SiC (C2/m, #12), (100) slab, 5.0 Å slab | r2SCAN+D3(BJ) | electron work function 4.49 eV [observed: SiC (phase not stated): work function = 3.5 eV (effective Richardson value, thermionic emission)]
FeNiB2 (Pmn21), (100) surface, 7.7 Å film | LDA (remark: doubtful) | electron work function 5.25 eV
CrAs (Pnma, #62), (010) slab, 5.4 Å slab | r²SCAN | electron work function 4.72 eV
Ge2SiC (Cm, #8), (010) slab, 4.7 Å slab | GGA-PBEsol | electron work function 4.67 eV
RhCuAl4 (I422, #97), (100) slab, 12.0 Å slab | GGA-PBEsol | electron work function 4.32 eV
La2C2IBr (Cm), sheet, 2 layers | PBE+D4 (remark: doubtful) | electron work function 4.93 eV
FeBC (P63mc), (10-10) surface, 9.4 Å film | GGA-PBE | electron work function 4.19 eV
L10 FePt (P4/mmm, #123), (101) slab, 8.7 Å slab | GGA-PBEsol | electron work function 5.14 eV
NbRh (P4/mmm, #123), (110) slab, 10.0 Å slab | GGA-PBEsol | electron work function 4.44 eV
B20 NiSi (P2_13, #198), (110) slab, 9.5 Å slab | GGA-PBE | electron work function 4.73 eV [observed: NiSi (Pnma): work function = 4.82 eV]
L12 Fe3Ge, (111) slab, 4.1 Å slab | GGA-PBEsol | electron work function 4.83 eV
Pt3PdBi8 (R-3, #148), (0001) slab, 11.7 Å slab | GGA-PBE | electron work function 4.04 eV
Ag2In5 (C2/m, #12), (001) slab, 21.3 Å slab | GGA-PBEsol | electron work function 3.96 eV
TiMoN (I-4m2, #119), (100) slab, 4.2 Å slab | optB88-vdW | electron work function 3.83 eV
LaNi2SnSi (I4mm, #107), (100) slab, 8.5 Å slab | LDA | electron work function 4.10 eV
SrAl4 (I4/mmm, #139), (100) slab, 8.8 Å slab | GGA-PBE | electron work function 3.75 eV [observed: SrAl4 (body-centred tetragonal, I4/mmm): work function = 3.05 eV (film, (001) face, UPS secondary electron cutoff)]
TaMoN2 (P6_3/mmc, #194), (11-20) slab, 5.8 Å slab | GGA-PBE | electron work function 3.88 eV
fcc Au, (111) slab, 7.1 Å slab | GGA-PBE | electron work function 5.15 eV [observed: work function = 5.31 eV ((111) face)]
TiWRu2 (P4/mmm, #123), (110) slab, 8.4 Å slab | GGA-PBE | electron work function 4.60 eV
monoclinic Co3Se4, (001) slab, 5.3 Å slab | rSCAN (remark: doubtful) | electron work function 5.25 eV
α′-Ag3In, (111) slab, 4.9 Å slab | r2SCAN+D4 | electron work function 4.22 eV
ZrTi3N4 (C2/m, #12), (010) slab, 7.7 Å slab | GGA-PBEsol | electron work function 2.96 eV
WIrO4 (Cmmm, #65), (100) slab, 13.2 Å slab | r²SCAN | electron work function 5.93 eV
ZrTiSe4 (P2/m, #10), 2D form, 2-layer | PBE+D3(BJ) | electron work function 5.34 eV